DFT results

crystal; space group; case; theory; remark; result; experiment
ordered Hf0.5Zr0.5O2; P-4m2; -; PBEsol; -; electron effective mass 0.88 m_0; -
WZr2SnS8; Pm; at 4 GPa; LDA; -; DOS within ~0.4 eV of E_F 0.254 states/eV per atom; -
Ba3O9Ti2Zr; Pmm2; +3.6% equibiaxial strain in (001), other strain components zero; LDA; doubtful; direction-averaged hole mass m_h (harmonic mean) 1.287 m_0; -
ordered SnS0.5Se1.5; P3m1; -; HSEsol; -; calculated lowest direct band-gap energy E_dir 1.498 eV; -
Al2Ga2P3Sb; Pm; -; LDA; -; volume 21.7 Å³/atom; -
vanadyl molybdate (VMoO5); I4mm; -; r2SCAN; -; "density ρ 3.290 g cm⁻³; average nearest-neighbor distance ⟨d_NN⟩ 1.809 Å; lattice constant a 5.073 Å; cell parameter along the c axis 8.898 Å; mean bond length between the V site and its 5 nearest neighbours 1.815 Å"; -
Bi2Br2OS; P-4m2; -; PBE+D3(BJ); -; "lattice constant a 4.245 Å; cell parameter along the c axis 7.777 Å; density ρ 7.415 g cm⁻³; average nearest-neighbor distance ⟨d_NN⟩ 2.810 Å"; -
AsLiSe2; P4/mmm; -; PBE+D2; -; calculated VBM–CBM gap 0.00 eV; AsLiSe2 (Cc): band gap 1.11 eV (powder)
GeMoSi3Ti3; Pmm2; ε_biax = +1.2% in the (001) plane; PBEsol; -; "lattice constant a 3.541 Å; cell parameter along the b axis 4.475 Å; cell parameter along the c axis 7.422 Å; density ρ 5.597 g cm⁻³; average nearest-neighbor distance ⟨d_NN⟩ 2.551 Å; minimum first-shell distance around Ge 2.599 Å"; -
ordered Sn0.25Si0.75; P21/m; same cell size and shape as GeSi3; PBEsol; -; "average nearest-neighbor distance ⟨d_NN⟩ 2.335 Å; mean bond length between the Sn site and its 4 nearest neighbours 2.559 Å"; -
wurtzite indium antimonide; -; -1.5% equibiaxial strain in (0001), other strain components zero; PBEsol; -; "average nearest-neighbor distance ⟨d_NN⟩ 2.791 Å; minimum first-shell distance around In 2.791 Å; distance from In to its farthest first-shell neighbor 2.810 Å"; -
stannite CdCu2SiTe4; -; -; PBEsol; -; calculated VBM–CBM gap 0.36 eV; -